Calculated properties

At the LDA level, In₃AlAsP₂Sb (No. 46) shows a formation energy referenced to the Amm2 phases of In₃AlP₃Sb and In₃AlAs₃Sb of 2.203 meV per atom.

According to r2SCAN, a (100)-oriented surface of VOTe (No. 65) (d_slab = 12.8 Å) has a WF of 5.20 eV.

According to PBE, a neutral Nb vacancy in B-Nb2O5 (C2/c) (28-atom cell) has a total spin moment ms of the cell of 4.999 μB.

According to MACE-MPA-0 (machine-learned potential), a neutral vacancy on the gallium sublattice (V_Ga) in InGaAl₂O₆ (No. 146) (relative to the pure elements, supercell of 40 atoms) has a formation energy E_f of 7.94 eV.

According to PBEsol, Pb substituting for Al in MgScAlO4 (R3m) (1 in 4) (remark: doubtful) has a total spin moment ms of the cell of 0.116 μB and a maximum site-projected spin moment of 0.029 μB.

According to HSE06@PBE, a (11-20)-oriented surface of MgSiN₂ (No. 160) (d_slab = 7.7 Å) has an electron affinity of 2.97 eV.

According to r2SCAN, a (111)-oriented surface of face-centered cubic Cu (d_slab = 16.8 Å) has a WF of 4.79 eV. When it is measured, the work function is 4.85 eV ((111) face).

According to WC, PtAgIrAu3 (P4mm) (remark: doubtful: it includes the strain energy of another functional's geometry) has a formation energy referenced to the P4mm phases of PtAg₂Au₃ and PtIr₂Au₃ of 73.86 meV per atom.

According to AM05, oxygen replacing carbon (O_C) in Ti₂CN (No. 166) (1/7 substitution) (remark: doubtful: it includes the strain energy of another functional's geometry) has a substitution energy E_sub of -3.59 eV.

According to revTPSS, a free-standing 2D crystal of As₂Se₂S has an IP of 5.37 eV.

According to PBE, HfMo2TiO8 (Pmmm) has a net spin moment of 0.33 Bohr magnetons per atom.

According to PBE, EuGe2-type CaSi₂ has a cell length a of 3.890 Å, a lattice parameter c of 4.936 Å, a ρ of 2.471 g/cm³, an avg. NN distance rNN of 2.614 Å and a separation of the closest pair of atoms of 2.403 Å. Experimentally, it has a = 3.85, c = 5.2 Å (diffraction). Experimentally, CaSi2 (R-3m) has a density of 2.5 g/cm³ (298 K).

At the PBE level, a (11-20)-oriented surface of FePd (No. 166) (d_slab = 9.5 Å) shows a density of states N(E) averaged over approximately EF ± 0.2 eV of 0.897 states/eV per atom, a DOS spin polarization near EF of -64.94 % and a maximum site-projected spin moment of 3.052 μB.

At the HSE06@PBE level, a (010)-oriented surface of Ga₃As₂Sb (No. 44) (d_slab = 18.6 Å) shows an electron affinity of 3.68 eV.

At the PBE level, a neutral Pt vacancy in Na2PtC2 (P-3m1) (30-atom cell, from the pure elements) shows a formation energy E_f of 1.86 eV.

At the PBE level, Na₆ZnSn₂ (No. 12) shows a density of states N(E) averaged over approximately EF ± 0.4 eV of 0.174 states/eV per atom.

At the PBEsol level, Au4In4Sn3Sb (Pm) shows a volume per atom of 24.2 Å³/atom.

According to rev-vdW-DF2, bismuth replacing selenium (Bi_Se) (site 4 of 4) in WHf₃Se₈ (No. 25) (1/16 substitution) has a density of states N(E) averaged over approximately EF ± 0.4 eV of 0.506 states/eV per atom.

According to PBEsol, the (101) surface of stishovite (SiO2) (P42/mnm) (11.3 Å film) has a computed band gap of 3.83 eV. When bulk SiO2 (P42/mnm) is measured, the optical gap is 8.75 eV (single crystal, 290 K, optical absorption threshold).

According to HSEsol, a (100) slab of Li₂VO₂F (roughly 9 angstroms thick, using the ordered phase's crystallographic axes, outermost vanadium atoms replaced by nickel) has a maximum site-projected spin moment of 1.444 μB.

According to rSCAN, a (11-20)-oriented surface of Al₂NP (No. 160) (d_slab = 8.6 Å) (remark: doubtful: it includes the strain energy of another functional's geometry) has an E_surf of 0.51 J m-2.

At the PBEsol level, a (10-10)-oriented surface of wurtzite CdS (d_slab = 14.3 Å) shows a computed smallest valence-to-conduction band gap at the same k-point of 1.309 eV. Experiment gives bulk CdS (P63mc) a band gap of 2.42 eV (bulk).

According to AM05, Sn2Si3Ge5 (Cm) has a density of states N(E) averaged over approximately EF ± 0.4 eV of 0.087 states/eV per atom.

At the PBE level, AgPdZn₂ (No. 10) shows a volume per atom of 15.5 Å³/atom.